Simulation summary

In the lab, unstrained TiN (rock-salt (B1), Fm-3m) shows a band gap of 0 eV (a metal, no gap). When the titanium nitride TiN (+2% [001] uniaxial strain) is calculated with WC, the calculated VBM–CBM gap is 0.0 eV.
Experiment gives unstrained Bi1 O4 P1 (P21/c) a band gap of 3.92 eV (powder, diffuse reflectance). When Bi1 O4 P1 (space group P2$_{1}$/c, no. 14) (same cell size and shape as BiAsO$_{4}$) is calculated with PBE+D4, the calculated VBM–CBM gap is 3.2 eV.
We ran r²SCAN+rVV10 on ScB3N4 (space group Imm2) (on the lattice of AlB3N4) and found that its calculated VBM–CBM gap is 0.0 eV.
In experiments on LiCl (Fm-3m), the band gap is 9.4 eV (rock salt, mostly low-temperature values). When rock-salt LiCl (space group Fm-3m) is calculated with PBE, the calculated VBM–CBM gap is 6.5 eV.